Computed values

PBE+D3(BJ) run on cadmium(II) chloride (#225) finished: cell volume per atom = 23 A^3/atom; vs experimental value: CdCl2 (R-3m): volume 24.94 Å³/atom (diffraction)
PBEsol run on PtNiGeSi (Pmn21), +1.6% uniaxial strain along [001] finished: cell volume per atom = 14 A^3/atom
MACE-MPA-0+D3(BJ) (machine-learned potential) run on Cd2AsBr (#156), +0.5% equibiaxial strain in (0001) finished: cell volume per atom = 31 A^3/atom
MACE-MPA-0 (machine-learned potential) run on TiSi3O8 (#122), ordered, space group I212121 finished: cell volume per atom = 19 A^3/atom
WC run on Rb2K3Cl5 (C2/m), +1.2% biaxial strain in the (010) plane finished: cell volume per atom = 27 A^3/atom
CHGNet 0.3.0 (machine-learned potential) run on fluorite-type LuH2 (Fm-3m) finished: cell volume per atom = 11 A^3/atom; vs experimental value: volume 10.62 Å³/atom (diffraction)
PBE run on Na2H2SbCl (#6), under 4 GPa finished: cell volume per atom = 18 A^3/atom
r2SCAN run on rutile iridium dioxide, -2% equibiaxial strain in (110) finished: cell volume per atom = 10 A^3/atom; vs experimental value: unstrained IrO2 (P42/mnm): volume 10.68 Å³/atom (diffraction)
PBEsol run on In3AlGa2N6 (P31m) finished: cell volume per atom = 13 A^3/atom
PBEsol run on PbSnSeTe (#123), under 4 GPa finished: cell volume per atom = 28 A^3/atom
LDA run on Sn2Si6C7Ge (#156) finished: cell volume per atom = 13 A^3/atom
r2SCAN run on NiAl2 (Immm), -0.8% biaxial strain in the (001) plane finished: cell volume per atom = 13 A^3/atom